Calculations on LT-PtTiGe with GW (G0W0 from PBE) yield a computed band gap of 1.27 eV. Calculations on tetragonal ordered Ge₀.₅SiSn₀.₅C (space group I4̄m2, #119) with HISS (remark: doubtful) yield a computed smallest direct gap of 0.586 eV. With DFT-PBEsol, we obtain for Ge6S5Se (space group C2/m) a volume of 19.4 Å³ per atom. With r²SCAN+D3(BJ)-ATM, we obtain for orthorhombic ordered Mg₀.₅Hg₀.₅S (space group Pmc2₁, #26) a mean electron effective mass of 0.20 electron masses. With RS-DDH, we obtain for hexagonal ZnTe (space group P6₃mc, #186) (1 GPa) a computed smallest direct gap of 2.196 eV. In experiments on ZnTe (F-43m) at ambient pressure, the band gap is 2.3 eV (bulk). With DFT (r2SCAN), we obtain for tetragonal ordered Hf₀.₅Zr₀.₅O₂ (space group I4̄m2, #119) (2.5 GPa) a lattice constant a of 3.984 Å, a lattice constant c of 10.53 Å, a density of 6.634 g/cm³, a mean distance to the nearest neighbour of 2.054 Å, a shortest distance from Hf to its first shell of neighbours of 2.048 Å and a longest distance from Hf to its first shell of neighbours of 2.108 Å. Calculations on orthorhombic Zr₄N₃ (space group Cmmm, #65) with optB88-vdW yield a density of states within about 0.2 eV of the Fermi level of 0.410 states/eV per atom. With rVV10, we obtain for orthorhombic Ni₄VNb (space group Cmmm, #65) a density of states within about 0.4 eV of the Fermi level of 0.762 states/eV per atom. Calculations on CoAlGe (space group P4/nmm) (+1% biaxial strain in the (110) plane) with DFT (r2SCAN) yield a density of states within about 0.2 eV of the Fermi level of 0.334 states/eV per atom, a spin polarisation near the Fermi level of 19.14 %, a largest spin moment on one atom of 0.672 μB, an energy relative to the unstrained cell of 2.574 meV/atom and a mean in-plane stress, positive in tension of 2.845 GPa. With TPSS, we obtain for NiAs-type ScTe (-2% isotropic strain within the (112̄0) plane) (remark: doubtful) a mean Fermi velocity of 2.894 10⁵ m/s. With PBEsol+U, we obtain for orthorhombic AgCuFr₂O₄ (space group Amm2, #38) (remark: doubtful) a mean electronic relative permittivity of 4.217 and a long-wavelength refractive index (mean over directions) of 2.054. With PET-OMat-S+D3(BJ) (machine-learned potential), we obtain for monoclinic ordered Cs₁.₅K₀.₅AgSb (space group Pm, #6) a transverse speed of sound in a polycrystal of 1.121 km/s and an elastic Debye temperature of 110.2 K. With DFT (LDA), we obtain for orthorhombic CuCa₂O₃ (space group Immm, #71) a computed band gap of 0.00 eV. In experiments on it, the band gap is 1.7 eV (electron spectroscopy). Calculations on tetragonal Pt₂Si (space group I4/mmm, #139) with vdW-DF-cx yield a density of states within about 0.4 eV of the Fermi level of 0.273 states/eV per atom. Calculations on tetragonal Al₂Os₂YB (space group P4/mmm, #123) with TM yield a formation energy of -0.48 eV per atom. With rVV10, we obtain for monoclinic Y₂GeBr₂ (space group C2/m, #12) a volume of 29.2 Å³ per atom. With BEEF-vdW, we obtain for tetragonal Mo₂Ge (space group I4/mmm, #139) a formation energy of 0.01 eV per atom. Calculations on monoclinic KCP (space group Cc, #9) with DFT-PBEsol yield a volume of 30.6 Å³ per atom. With DFT (r2SCAN), we obtain for MgAu2GeO4 (space group I-4) a lowest optical phonon at the zone centre (negative if imaginary) of -132.1 cm⁻¹. With DFT-PBEsol, we obtain for monoclinic Ta₂GeP (space group Pc, #7) a formation energy of -0.54 eV per atom. With PET-OMat-S (machine-learned potential), we obtain for Lu2Ti2O7 (space group C2/m) a volume of 14.4 Å³ per atom. Calculations on trigonal ordered Sn₀.₂₅Si₀.₂₅Ge₀.₅ (space group P3m1, #156) with rev-vdW-DF2 yield a volume of 26.0 Å³ per atom. With DFT (r2SCAN), we obtain for hexagonal Sn₂Al₃PtY₃ (space group P6̄2m, #189) (same cell size and shape as Y₃CoAl₃Sn₂) a resistivity from phonons at 300 K (in the basal plane) of 49.44 μΩ cm, a resistivity from phonons at 300 K (along c) of 76.90 μΩ cm, an electron-phonon coupling constant λ of 0.645 and an electrons' mean free path at 300 K of 5.056 nm. With SCAN, we obtain for trigonal MoTiSSe₃ (space group P3m1, #156) a computed band gap of 0.00 eV. Calculations on cubic FeV₃ (space group Pm3̄n, #223) (-1.5% isotropic strain within the (001) plane) with r²SCAN+rVV10 yield a density of states within about 0.2 eV of the Fermi level of 0.741 states/eV per atom, an energy relative to the unstrained cell of 8.747 meV/atom and a mean in-plane stress, positive in tension of -7.899 GPa. Calculations on rhombohedral SnCdSeTe (space group R3̄m, #166) with PET-OMat-S (machine-learned potential) yield a bulk modulus of 46 GPa. With AM05, we obtain for rhombohedral NiCuGe₄ (space group R3̄m, #166) a density of states within about 0.2 eV of the Fermi level of 0.353 states/eV per atom. With DFT-PBEsol, we obtain for BaO (space group F-43m) a bulk modulus of 54 GPa. Experimentally, BaO (halite, Fm-3m) has a bulk modulus of 66.2 GPa (298 K, isothermal, K' fixed at 5.7). Calculations on RuRh5 (space group P2/m) with DFT (r2SCAN) yield a volume of 13.7 Å³ per atom. Calculations on tetragonal InZnSm₂ (space group P4/mmm, #123) with hybrid DFT (HSE06) yield a computed band gap of 0.00 eV. With hybrid DFT (HSE06), we obtain for trigonal ordered Ba₀.₅Ca₀.₅MgIn (space group P3̄m1, #164) a formation energy of -0.37 eV per atom. With DFT (r2SCAN), we obtain for Heusler SnPd₂Lu (under +0.75% shear between [001] and [110]) a density of states within about 0.2 eV of the Fermi level of 0.410 states/eV per atom, a mean Fermi velocity of 6.104 10⁵ m/s, a Drude plasma energy (mean over directions) of 4.922 eV, a resistivity times mean free path, ρλ (mean over directions) of 13.60 10⁻¹⁶ Ω m², an energy relative to the unstrained cell of 0.128 meV/atom and a shear stress of 0.296 GPa.